DFT results

When B2 LaMg (-1% biaxial strain in the (110) plane) is calculated with PET-OMAD-S (machine-learned potential) (remark: without LO-TO splitting), the top zone-centre optical mode is 200 1/cm.
We ran rigid-ion Morse (force field) on geikielite (magnesium titanium trioxide) [R-3] and found that its average volume per atom is 10.6 Å³ per atom. Experimentally, it has a volume of 10.25 Å³/atom (diffraction).